Task: estimate the PBEsol+DMFT result for Zr3FeO [Pm-3m] (using the Zr3TiO cell parameters).
Answer: calculated band gap 0.0 eV

Task: estimate the HSE result for Ca4PCl5 [C2/m] (+2% axial strain along [100] at fixed cross-section).
Answer: calculated band gap 2.8 eV

Task: estimate the HSE03+SOC result for BaY [P-3m1].
Answer: calculated band gap 0.0 eV

Q: What does HSE give for Sr3Ti2GeO9 [P-3m1] (using the Sr3Ti2SnO9 cell parameters)?
A: The calculated band gap is 3.7 eV.

Task: estimate the HSE result for BaMgPd2Zn [I-4m2].
Answer: calculated band gap 0.0 eV

Task: estimate the AM05 result for Mg2CdSc6In3 [C2/m] (-1.2% (100) biaxial strain).
Answer: calculated band gap 0.0 eV

Task: estimate the HSE06+D3(BJ) result for HfSn3Se8 [P-3m1].
Answer: calculated band gap 0.9 eV

Task: estimate the r²SCAN result for cristobalite-type BAsO4 [I-4] (-1.2% (110) biaxial strain).
Answer: calculated band gap 5.4 eV

Task: estimate the r2SCAN+D3(BJ) result for LaCu2BiO2Se2 [P4mm] (+1% (100) biaxial strain).
Answer: calculated band gap 0.5 eV

Q: What does MS2 give for LuPd2Ga2 [I4/mmm] (using the LuPd2Si2 cell parameters)?
A: The calculated band gap is 0.0 eV.

Q: What does GW (G0W0@HSE06) give for Ga3AlPAs3 [Pmm2]?
A: The calculated band gap is 2.1 eV.

Q: What does HSE give for NaLuPoTe [P3m1] ((3+3) SL)?
A: The calculated band gap is 1.5 eV.

Task: estimate the AM05 result for KInO2 [P63/mmc] (+2% biaxial strain in the (11-20) plane).
Answer: calculated band gap 2.1 eV

Q: What does HISS give for YMn2Ga2C [P4/mmm] (ε_[100] = -3%, uniaxial)?
A: The calculated band gap is 0.0 eV.

Q: What does HSE give for alpha-ZnP2 [P43212] (+3% biaxial strain in the (001) plane, other dimensions held)?
A: The calculated band gap is 2.2 eV.
As measured, unstrained ZnP2 (P43212) has a band gap of 2.1 eV (single crystal, indirect gap).

Task: estimate the HSE12+SOC result for Ba2IrO4 [I4/mmm].
Answer: calculated band gap 0.0 eV
In experiments on Ba2IrO4 (I4/mmm), the band gap is 0.11 eV (film, 295 K, optical absorption edge).